MACE-MPA-0 (machine-learned potential) gives SnGe2STe2 (space group Cm) (-1% uniaxial strain along [010]) a volume per atom of 27.9 Å^3/atom.

PBE predicts that BaTaO3 (space group Pm-3m, no. 221) has an aggregate compressional wave velocity V_P of 5.925 km/s, a speed of sound (shear waves, polycrystal) of 3.326 km/s and a Debye temperature (elastic) of 457.9 K.

SevenNet-l3i5 (machine-learned potential) gives BaHgO2 (space group R-3m, no. 166) an enthalpy of formation of -1.63 eV atom⁻¹.

PBE gives a 2D sheet of iron(II) bromide (FeBr2) (same cell size and shape as CuBr2) an electron work function of 5.35 eV.

PET-OMAD-S (machine-learned potential) gives PbSi2N4 (space group Cc, no. 9) a bulk modulus K of 190 GPa.

PBE+D3(BJ) predicts that ordered WSe1.5Te0.5 (space group Imm2, no. 44) ((010)-plane biaxial strain: -1%) has a calculated bandgap of 0.82 eV.

PW91 gives CoPdCu (space group P3m1) a magnetic moment of 0.66 μB per atom.

SevenNet-l3i5+D3(BJ) (machine-learned potential) gives CsRbSnF6 (space group P-3m1, no. 164) (P-3m1 ordering, 100% unlike pairs) a volume per atom of 18.6 Å^3/atom.

PET-OMAD-S (machine-learned potential) predicts that ordered Hg0.5Zn0.5Se (space group P3m1, no. 156) (remark: without LO-TO splitting) has a highest-frequency Γ mode without LO–TO splitting of 207 1/cm.

r2SCAN predicts that a sheet of PdTe2 (+2% biaxial strain in its plane) has a CBM effective mass of 0.53 m_0.

MACE-MPA-0 (machine-learned potential) gives CdMg3O4 (space group P3m1) a volume per atom of 13.3 Å^3/atom.

PBEsol predicts that CdTe (space group P6222) has a Hill-averaged shear modulus G_H of 17.33 GPa, a modulus of elasticity (Hill average) of 46.34 GPa, a Hill-averaged Poisson ratio of 0.337, an aggregate compressional wave velocity V_P of 3.277 km/s, a speed of sound (shear waves, polycrystal) of 1.625 km/s and a Debye temperature (elastic) of 174.1 K. As measured, CdTe (F-43m) has a shear modulus of 14.2 GPa and a Poisson's ratio of 0.4. As measured, CdTe (sphalerite, F-43m) has a Debye temperature of 158 K (best fit to thermal property data). As measured, CdTe (zincblende, F-43m) has a Young's modulus of 37 GPa, a longitudinal speed of sound of 3.35 km/s and a transverse speed of sound of 1.7 km/s (300 K).

LDA predicts that h-boron nitride (space group P63/mmc, no. 194) (uniaxial strain ε = +1.2% along [1-100]) has a volume per atom of 8.8 Å^3/atom. As measured, unstrained BN (P63/mmc) has a volume of 9.04 Å³/atom (diffraction).

LDA gives Mg2Ni (space group Fm-3m, no. 225) a density of states within about 0.2 eV of the Fermi energy of 0.370 states/eV per atom, a mean Fermi speed of 7.942 10⁵ m/s and a ΔE relative to P6222 of 238.5 meV/atom.

PBE gives MgFeNi2B2 (space group C222, no. 21) a maximum atom-resolved spin moment of 1.420 μB.

r2SCAN predicts that Nb2CN (space group Pmmn, no. 59) has a density of states within about 0.2 eV of the Fermi energy of 0.397 states/eV per atom.